Computed values

## GeBi4Se7 in P-3m1, no. 164, Te_Se defect (site 1 of 4), 1-in-21 replacement
PET-OMat-S (machine-learned potential) results
remark: doubtful: it includes the strain energy of another functional's geometry
energy of substitution: 0.51 eV

## ordered Mn3Si0.5Ge1.5 in R3m, no. 160
PET-OMat-S (machine-learned potential) results
compression modulus: 114 GPa

## NbWIr6 in P-6m2, no. 187
PBEsol results
average DOS within approximately ±0.4 eV of the Fermi level: 0.458 states/eV per atom

## AgCu2O4 in C2/c, Zn substituting for Cu, 1 in 8
r2SCAN results
lattice parameter along the a axis: 7.722 Å
b: 10.21 Å
lattice constant c: 5.481 Å
average distance from the dopant site to its 4 nearest neighbors: 1.958 Å
ΔV/V (per-atom volumes): 0.542 %

## Pb6S2Te3Se in C2
TPSSh results
remark: doubtful: it includes the strain energy of another functional's geometry
excess enthalpy over a mechanical mixture of C2/m Pb3SSe2 and C2/m Pb3STe2: 6.175 meV atom⁻¹

## ordered Hg0.5Zn0.5S0.5Te0.5 in P-4m2, no. 115, Al_Hg defect, Al doping level: 12.5%
r2SCAN results
calculated largest eigenvalue gap in the neighborhood of the Fermi level: 0.359 eV
calculated energy of the lowest unoccupied state relative to the highest occupied state: 0.000 eV

## ordered W0.6Mo0.4S1.2Se0.8 in Cm, no. 8
rVV10 results
hole effective mass (harmonic mean over directions): 0.806 mₑ

## Sr5Nb2V2O15 in P3m1, no. 156
PBEsol results
volume per atom: 12.3 Å³ per atom

## Rb2CdSn in Cmcm, no. 63, neutral Vac_Sn defect, 32 atoms per supercell
HSE12 results
remark: doubtful
calculated largest eigenvalue gap in the neighborhood of the Fermi level: 0.346 eV
net spin magnetization integrated over the cell: 0.000 μ_B

## Y3Sc4N7 in Immm, no. 71, neutral Vac_Y defect (site 2 of 2), 28 atoms per supercell
r2SCAN results
average outward displacement of the defect's nearest neighbors: 0.108 Å
largest displacement magnitude among host-lattice atoms: 0.180 Å

## Bi2Te2S in P-1, Sn substituting for Bi (3-fold site), 1 in 12
HSE06 results
remark: doubtful: this method may have relaxed the cell to another structure than the given one
calculated largest eigenvalue gap in the neighborhood of the Fermi level: 0.563 eV
experiment: undoped Bi2Te2S (R-3m): band gap 0.22 eV (polycrystal, from the Seebeck coefficient against temperature)

## LiMgCl2Br in P21/m, no. 11
HSE06 results
calculated minimum direct energy gap: 6.167 eV